Calculated properties

As measured, CaO (Fm-3m) has a band gap of 7.0 eV (NaCl type, approximate value). PBEsol gives CaO (quicklime) a computed band gap of 3.55 eV.
optB86b-vdW gives hexagonal Os (osmium) (P63/mmc) (biaxially strained by +1.6% in the (0001) plane) a density of states within about 0.2 eV of the Fermi level of 0.628 states/eV per atom, a mean Fermi velocity of 7.604 10⁵ m/s, a Drude plasma energy (mean over directions) of 8.193 eV, a Drude plasma energy (in the basal plane) of 7.620 eV, a Drude plasma energy (along c) of 9.232 eV and a resistivity times mean free path, ρλ (mean over directions) of 5.684 10⁻¹⁶ Ω m².
PET-MAD-S 1.6 (machine-learned potential) predicts that rhombohedral ScLiS2 (R-3m) (+0.75% axial strain in the [1-100] direction) has an energy relative to the unstrained cell of 0.382 meV/atom and a uniaxial stress, positive in tension of 0.913 GPa.
Measurements on ZrB2 (P6/mmm) find a volume of 10.18 Å³/atom (diffraction). rev-vdW-DF2 predicts that AlB2-type zirconium diboride (P6/mmm) has a volume of 10.3 Å³/atom.